DFT results

CsBr2F in P4/mmm, +3% (001) biaxial strain / r²SCAN / computed band gap: 2.21 eV
Mo-Cu-Al compound MoCu2Al in F-43m, in the NiCu2Al lattice / PBEsol / computed band gap: 0.00 eV
lithium oxide (Li2O) in Fm-3m, -1% (001) biaxial strain / mBJ / computed band gap: 7.63 eV; vs experiment: unstrained Li2O (Fm-3m): band gap 8.0 eV
Al3P2Sb in I-4m2, +0.8% biaxial strain in the (001) plane / PBE+D3 / computed band gap: 1.11 eV